{"compound": "MnBi2P2I2", "space_group": "R-3m", "system": "-1.5% biaxial strain parallel to (0001), zero out-of-plane strain", "method": "LDA", "remark": "doubtful", "electronic DOS in a window of about ±0.2 eV centered on the Fermi energy [states/eV per atom]": 0.400, "degree of spin polarisation around EF [%]": -12.63}
{"compound": "Ta2AsP", "space_group": "Imm2", "system": "under uniaxial strain of +4.5% in the [010] direction", "method": "LDA", "remark": "doubtful: the average over energy may be far from the value at the Fermi level itself, and can even change the other way", "electronic DOS in a window of about ±0.2 eV centered on the Fermi energy [states/eV per atom]": 0.145}
{"compound": "LaYO3 (lanthanum yttrium oxide)", "space_group": "P3m1", "system": "under biaxial strain of +4.5% in the (10-10) plane", "method": "LDA", "computed bandgap [eV]": 3.96}
{"compound": "ZrTiO4", "space_group": "Pmn21", "lab value": "ZrTiO4 (alloy, Pbcn): band gap 3.65 eV (diffuse reflectance at room temperature)", "method": "LDA+U", "computed min. direct gap [eV]": 3.625}
{"compound": "LiCrSi2O6", "space_group": "C2/c", "system": "spins ferromagnetic", "lab value": "LiCrSi2O6 (P21/c): ordered moment 2.06 μB (for Cr, by neutron diffraction)", "method": "PBE+U", "largest local spin magnetic moment μ_spin [Bohr magnetons]": 2.972}
{"compound": "MgTiO3 (magnesium titanium oxide)", "space_group": "C2/m", "lab value": "MgTiO3 (geikielite, R-3): formation enthalpy -375.8 kcal/mol", "method": "PBEsol", "enthalpy of formation [eV per atom]": -2.94}
{"compound": "MnZnPI", "space_group": "P3m1", "method": "PBE", "remark": "not the ground state", "enthalpy of formation [eV per atom]": -0.08}
{"compound": "TaO2Br", "space_group": "P4/mmm", "method": "r2SCAN", "density ρ [g/cm3]": 6.186, "avg. NN distance rNN [Å]": 2.107, "cell parameter a [Å]": 3.860, "unit cell dimension c [Å]": 5.275, "mean distance between the bromine site and the 2 closest atoms [Å]": 2.637}
{"compound": "Nb2Si3C5", "space_group": "R3m", "system": "+2% uniaxial strain along [0001]", "method": "PBEsol", "electronic DOS in a window of about ±0.2 eV centered on the Fermi energy [states/eV per atom]": 0.412, "ΔE vs. the undeformed cell [meV per atom]": 4.840, "longitudinal stress in uniaxial tension (+) or compression (−) [GPa]": 6.540}
{"compound": "Ga3SbTe6", "space_group": "R3m", "method": "vdW-DF-cx", "volume [Å³ per atom]": 28.6}
{"compound": "wurtzite CdSe", "space_group": "P63mc", "lab value": "volume 28.05 Å³/atom (diffraction)", "method": "PBE+D3(BJ)", "volume [Å³ per atom]": 28.7}
{"compound": "Mo4S7Se", "space_group": "P3m1", "system": "under biaxial strain of -4.5% in the (0001) plane", "method": "GFN1-xTB (tight binding)", "remark": "doubtful: it relaxed to a cell whose proportions differ from the given one's by over 8%", "volume [Å³ per atom]": 16.8}
{"compound": "Hf2Si2SeS", "space_group": "P4mm", "system": "under uniaxial strain of +0.5% in the [001] direction", "method": "PBE", "volume [Å³ per atom]": 17.7}
{"compound": "WS3 (tungsten sulfide)", "space_group": "P-42_1m", "method": "rev-vdW-DF2", "computed min. direct gap [eV]": 1.123}
{"compound": "intermetallic Au3Ag4In5", "space_group": "Cm", "system": "under biaxial strain of -2.25% in the (010) plane", "method": "r2SCAN", "largest Au–ligand distance in the first coordination shell [Å]": 3.060, "ε⊥ (normal to the (010) plane) [%]": 2.406}
{"compound": "BiAsSe2Te", "system": "two-dimensional crystal, ε_biax = +1% in plane", "method": "HSE03", "remark": "doubtful", "EA [eV]": 5.04}